Simulation summary

Formula; Symmetry; Case; Functional; Remark; Result; observed
Zn4SnSiO8; F-43m; neutral Zn vacancy, 28-atom cell; r²SCAN; -; "calculated largest energy gap near the Fermi level 1.789 eV; calculated electronic gap between occupied and empty levels 0.000 eV"; -
GeSi₂N₄; P2₁/m, #11; -; HSE06@PBE; -; "calculated largest energy gap near the Fermi level 5.412 eV; calculated electronic gap between occupied and empty levels 5.412 eV"; -
ZrSnS4; Imma; Se substituting for S (next to 1 Sn and 2 Zr), 1 in 16; GGA-PBE; -; "calculated largest energy gap near the Fermi level 0.216 eV; calculated electronic gap between occupied and empty levels 0.216 eV"; -
ordered AlP₀.₆As₀.₄; R3m, #160; antimony-on-arsenic substitution (Sb_As) (site 1 of 2), on 1 of 6 sublattice sites; PBE0@PBE; -; "calculated largest energy gap near the Fermi level 2.289 eV; calculated electronic gap between occupied and empty levels 2.289 eV"; -
hexagonal H₂CdO₂; -; neutral cadmium interstitial (Cdᵢ), +1% biaxial strain in the (0001) plane of the ordered structure, 45-atom supercell; PBE+D3(BJ); -; "calculated largest energy gap near the Fermi level 1.341 eV; calculated electronic gap between occupied and empty levels 1.341 eV"; H2CdO2 (P-3m1): band gap 4.45 eV (nanostructure, 40 nm, optical absorption)
cubic zinc hexafluorozirconate; -; -; HSEsol; -; "calculated largest energy gap near the Fermi level 8.586 eV; calculated electronic gap between occupied and empty levels 8.586 eV"; -
ordered SnS₁.₇₅Se₀.₂₅; Pm, #6; neutral sulfur vacancy (V_S) (site 4 of 7), 24-site supercell; HSE06@PBE; -; "calculated largest energy gap near the Fermi level 1.037 eV; calculated electronic gap between occupied and empty levels 1.037 eV"; -
ordered ZnSe₀.₅Te₀.₅; P4̄m2, #115; -; HSE06@PBE; -; "calculated largest energy gap near the Fermi level 1.869 eV; calculated electronic gap between occupied and empty levels 1.869 eV"; ZnSe0.5Te0.5 (alloy, F-43m): band gap 2.3 eV
ScBiO2Te; Fmm2; neutral Bi-on-Sc antisite, under -2% of biaxial strain in the (110) plane (on the ordered crystal's own axes), 25-atom cell; GGA-PBE; -; "calculated largest energy gap near the Fermi level 0.791 eV; calculated electronic gap between occupied and empty levels 0.791 eV"; -
Ge₃SSeTe; Cm, #8; neutral sulfur-on-selenium antisite defect (S_Se), 24-site supercell; HSE06@PBE; -; "calculated largest energy gap near the Fermi level 0.590 eV; calculated electronic gap between occupied and empty levels 0.590 eV"; -
Zr₂HfSiO₈; I4̄, #82; neutral zirconium vacancy (V_Zr) (4-fold site), 24-site supercell; PBE0@PBE; -; "calculated largest energy gap near the Fermi level 4.042 eV; calculated electronic gap between occupied and empty levels 1.740 eV; M_tot per cell 4 Bohr magnetons; maximum site-projected spin moment 0.399 Bohr magnetons"; -
In2BAlN4; I-4; Cd substituting for In (site 2 of 2), 1 in 10; HSE06+D3(BJ); -; "calculated largest energy gap near the Fermi level 1.613 eV; calculated electronic gap between occupied and empty levels 0.345 eV; M_tot per cell 1 Bohr magnetons; maximum site-projected spin moment 0.122 Bohr magnetons"; -
InGa2P3; P3m1; -; PBE0; -; "calculated largest energy gap near the Fermi level 2.642 eV; calculated electronic gap between occupied and empty levels 2.642 eV"; -
AlBP₂; R3m, #160; mercury-on-boron substitution (Hg_B), on 1 of 7 sublattice sites; GGA-PBEsol; -; "calculated largest energy gap near the Fermi level 0.712 eV; calculated electronic gap between occupied and empty levels 0.000 eV"; -
rutile-type silicon dioxide; -; neutral oxygen interstitial (Oᵢ), biaxial ε∥ = -3.6% on (001), 24 atoms/cell; WC; -; "calculated largest energy gap near the Fermi level 5.167 eV; calculated electronic gap between occupied and empty levels 5.167 eV"; undoped SiO2 (P42/mnm): optical gap 8.75 eV (single crystal, 290 K, optical absorption threshold)
Al₂GaP₂Sb; P3m1, #156; -; r²SCAN; -; "calculated largest energy gap near the Fermi level 0.203 eV; calculated electronic gap between occupied and empty levels 0.203 eV"; -
ordered Sc₀.₆In₀.₄N; R3̄m, #166; -; GGA-PBE; -; "calculated largest energy gap near the Fermi level 1.193 eV; calculated electronic gap between occupied and empty levels 1.193 eV"; -
SnSb₂S₂Te₂; R3m, #160; neutral tin vacancy (V_Sn), 28-site supercell; rev-vdW-DF2; -; "calculated largest energy gap near the Fermi level 0.357 eV; calculated electronic gap between occupied and empty levels 0.000 eV"; -
zinc germanium nitride; R3m, #160; neutral zinc vacancy (V_Zn), -0.8% biaxial strain in the (0001) plane of the ordered structure, 28-atom supercell; PBE0; -; "calculated largest energy gap near the Fermi level 1.754 eV; calculated electronic gap between occupied and empty levels 1.754 eV; M_tot per cell 1.999 Bohr magnetons; maximum site-projected spin moment 0.404 Bohr magnetons"; undoped ZnGeN2 (orthorhombic, Pna21): band gap 3.3 eV
InBi₂SbS₂Te₄; -; neutral bismuth-on-tellurium antisite defect (Bi_Te) (site 4 of 4) in a sheet, 20-site supercell; LDA; -; "calculated largest energy gap near the Fermi level 0.562 eV; calculated electronic gap between occupied and empty levels 0.000 eV"; -
ordered Ga₀.₅Al₁.₅O₃; R3, #146; neutral aluminum-on-gallium antisite defect (Al_Ga), 40-site supercell; PBE0@PBE; -; "calculated largest energy gap near the Fermi level 7.898 eV; calculated electronic gap between occupied and empty levels 7.898 eV"; Ga0.5Al1.5O3 (alloy, R-3c): band gap 7.88 eV (film, XPS energy-loss onset)
GeBi₂Sb₂Te₇; P3m1, #156; -; r²SCAN; -; "calculated largest energy gap near the Fermi level 0.393 eV; calculated electronic gap between occupied and empty levels 0.393 eV"; -
gallium(III) phosphide; R3m, #160; tin-on-gallium substitution (Sn_Ga), +1.6% (111) epitaxial strain, dopant fraction 1/16; GGA-PBE; -; "calculated largest energy gap near the Fermi level 1.139 eV; calculated electronic gap between occupied and empty levels 0.000 eV"; undoped GaP (cubic, F-43m): band gap 2.26 eV (300 K)
GeSc₂Te₄; I4̄m2, #119; neutral scandium vacancy (V_Sc) (site 1 of 2), 35-site supercell; r²SCAN; -; "calculated largest energy gap near the Fermi level 0.732 eV; calculated electronic gap between occupied and empty levels 0.000 eV"; -
half-Heusler SnAuSc; -; -; HSEsol; doubtful; calculated largest energy gap near the Fermi level 0.298 eV; -
BiSbTe₃; -; isolated sheet, biaxially strained in-plane by +0.8%; WC; -; "calculated largest energy gap near the Fermi level 0.671 eV; calculated electronic gap between occupied and empty levels 0.671 eV"; -
spinel cadmium thioaluminate; Fd3̄m, #227; -; GGA-PBEsol; -; "calculated largest energy gap near the Fermi level 2.509 eV; calculated electronic gap between occupied and empty levels 2.509 eV"; CdAl2S4 (tetragonal, I-4): band gap 4.2 eV (approximate)
ordered Ge₀.₅Si₂.₅N₄; Pm, #6; gallium-on-silicon substitution (Ga_Si) (site 4 of 5), x_Ga = 10%; GGA-PBE; doubtful: the moment doesn't fit the electron count, so bands are partly filled on this k-mesh; "calculated largest energy gap near the Fermi level 3.966 eV; calculated electronic gap between occupied and empty levels 0.000 eV"; -
wurtzite CdS; P63mc; -; HSE; -; "calculated largest energy gap near the Fermi level 2.277 eV; calculated electronic gap between occupied and empty levels 2.277 eV"; band gap 2.4 eV (greenockite)
YRbOS; Pmm2, #25; -; GGA-PBEsol; -; "calculated largest energy gap near the Fermi level 1.413 eV; calculated electronic gap between occupied and empty levels 1.413 eV"; -
Na₃BiO₄ (sodium bismuth oxide); P2/c, #13; germanium-on-bismuth substitution (Ge_Bi), on 1 of 4 sublattice sites; HSE; doubtful; calculated largest energy gap near the Fermi level 2.266 eV; undoped Na3BiO4 (monoclinic, P2/c): band gap 2.61 eV (powder)
YScTa₂O₈ (yttrium scandium tantalum oxide); P2, #3; -; HSE; -; "calculated largest energy gap near the Fermi level 5.888 eV; calculated electronic gap between occupied and empty levels 5.888 eV"; -